{"compound": "face-centered cubic gold", "system": "+2% (001) biaxial strain, out-of-plane dimension fixed", "measured": "unstrained Au (Fm-3m): plasma energy = 9 eV, plasma energy = 9.06 eV (Drude fit to measured dielectric function), plasma energy = 8.83 eV (optical constants)", "method": "DFT-LDA", "density of states N(E) averaged over approximately EF ± 0.2 eV [states/eV per atom]": 0.293, "average electron speed at the Fermi level [10⁵ m/s]": 13.16, "orientationally averaged unscreened plasma frequency [eV]": 8.720, "ab-plane unscreened plasma frequency [eV]": 8.723, "free-carrier plasma energy in the c direction [eV]": 8.715, "mean ρ0 × λ over crystal directions [10⁻¹⁶ Ω m²]": 8.594}
{"compound": "CsCl-type TiRu", "system": "at p = 3 GPa", "method": "GGA-PBEsol", "density of states N(E) averaged over approximately EF ± 0.2 eV [states/eV per atom]": 0.268, "average electron speed at the Fermi level [10⁵ m/s]": 6.771, "Voigt–Reuss–Hill shear modulus [GPa]": 122.1, "isotropic Young's modulus in the Voigt–Reuss–Hill (VRH) scheme [GPa]": 314.5, "C11 [GPa]": 470.2, "C12 [GPa]": 136.3}
{"compound": "TaP", "space_group": "P-6m2", "method": "DFT-LDA", "density of states N(E) averaged over approximately EF ± 0.2 eV [states/eV per atom]": 0.148, "orientationally averaged unscreened plasma frequency [eV]": 2.201, "ab-plane unscreened plasma frequency [eV]": 1.958, "free-carrier plasma energy in the c direction [eV]": 2.619, "mean ρ0 × λ over crystal directions [10⁻¹⁶ Ω m²]": 47.87, "bulk resistivity × MFP, basal plane [10⁻¹⁶ Ω m²]": 56.27}
{"compound": "hexagonal TaMoC2", "space_group": "P-6m2", "method": "GGA-PBEsol", "density of states N(E) averaged over approximately EF ± 0.2 eV [states/eV per atom]": 0.507, "average electron speed at the Fermi level [10⁵ m/s]": 3.729, "Voigt–Reuss–Hill shear modulus [GPa]": 195.2, "isotropic Young's modulus in the Voigt–Reuss–Hill (VRH) scheme [GPa]": 491.4, "C11 [GPa]": 573.9, "C12 [GPa]": 224.7}
{"compound": "hexagonal HfNbN2", "space_group": "P-6m2", "method": "WC", "density of states N(E) averaged over approximately EF ± 0.2 eV [states/eV per atom]": 0.337, "average electron speed at the Fermi level [10⁵ m/s]": 4.700}
{"compound": "BaGe", "space_group": "Cmcm", "system": "on the lattice of BaSi", "method": "DFT-LDA", "density of states N(E) averaged over approximately EF ± 0.2 eV [states/eV per atom]": 0.367, "average electron speed at the Fermi level [10⁵ m/s]": 3.783}
{"compound": "rock-salt hafnium carbide", "space_group": "Fm-3m", "system": "biaxial ε∥ = -0.5%, (110) plane", "method": "GGA-PBE", "density of states N(E) averaged over approximately EF ± 0.2 eV [states/eV per atom]": 0.142, "orientationally averaged unscreened plasma frequency [eV]": 3.503, "mean ρ0 × λ over crystal directions [10⁻¹⁶ Ω m²]": 27.97, "strain energy [meV/atom]": 1.090, "mean in-plane stress (negative in compression) [GPa]": -2.746}
{"compound": "hcp Y", "space_group": "P63/mmc", "measured": "shear modulus = 25.5 GPa (α), Young's modulus = 63.3 GPa (low reliability), C11 = 77.9 GPa (hexagonal, single crystal, 298 K, adiabatic), C12 = 29.2 GPa (295 K, measured values compiled by Hearmon), C13 = 21 GPa", "method": "GGA-PBEsol", "density of states N(E) averaged over approximately EF ± 0.2 eV [states/eV per atom]": 1.944, "Voigt–Reuss–Hill shear modulus [GPa]": 26.77, "isotropic Young's modulus in the Voigt–Reuss–Hill (VRH) scheme [GPa]": 66.37, "C11 [GPa]": 77.26, "C12 [GPa]": 23.96, "C13 [GPa]": 24.16}
{"compound": "hexagonal ZrWAlC", "space_group": "P63mc", "method": "WC", "density of states N(E) averaged over approximately EF ± 0.2 eV [states/eV per atom]": 0.455}
{"compound": "rock-salt indium monotelluride", "system": "at p = 3 GPa", "method": "r²SCAN", "density of states N(E) averaged over approximately EF ± 0.2 eV [states/eV per atom]": 0.449, "average electron speed at the Fermi level [10⁵ m/s]": 10.05}
{"compound": "rock-salt TiC", "space_group": "Fm-3m", "system": "+0.8% biaxial strain in the (110) plane", "method": "GGA-PBEsol", "density of states N(E) averaged over approximately EF ± 0.2 eV [states/eV per atom]": 0.151, "average electron speed at the Fermi level [10⁵ m/s]": 5.545, "orientationally averaged unscreened plasma frequency [eV]": 3.567, "mean ρ0 × λ over crystal directions [10⁻¹⁶ Ω m²]": 23.94, "strain energy [meV/atom]": 2.194, "mean in-plane stress (negative in compression) [GPa]": 4.409}
{"compound": "tetragonal ordered W0.75Mo0.25", "space_group": "P42/mmc", "method": "GGA-PBEsol", "density of states N(E) averaged over approximately EF ± 0.2 eV [states/eV per atom]": 0.426}
{"compound": "Nb2TaC3", "space_group": "P-3m1", "system": "on the lattice of Hf2TaC3", "method": "optB86b-vdW", "density of states N(E) averaged over approximately EF ± 0.2 eV [states/eV per atom]": 0.356}
{"compound": "In2Ni", "space_group": "I4/mcm", "method": "GGA-PBE", "remark": "doubtful", "density of states N(E) averaged over approximately EF ± 0.2 eV [states/eV per atom]": 0.462}
{"compound": "cubic ordered Sn0.5Ge0.5", "space_group": "F-43m", "system": "+1.6% (001) biaxial strain, out-of-plane dimension fixed", "method": "GGA-PBEsol", "density of states N(E) averaged over approximately EF ± 0.2 eV [states/eV per atom]": 0.060, "strain energy [meV/atom]": 4.584, "mean in-plane stress (negative in compression) [GPa]": 1.640}
{"compound": "tetragonal LaRh2Si2", "space_group": "I4/mmm", "system": "cell parameters taken from LaCu2Si2", "method": "GGA-PBEsol", "density of states N(E) averaged over approximately EF ± 0.2 eV [states/eV per atom]": 0.568, "orientationally averaged unscreened plasma frequency [eV]": 4.069, "ab-plane unscreened plasma frequency [eV]": 3.698, "free-carrier plasma energy in the c direction [eV]": 4.724, "mean ρ0 × λ over crystal directions [10⁻¹⁶ Ω m²]": 13.65, "bulk resistivity × MFP, basal plane [10⁻¹⁶ Ω m²]": 14.69}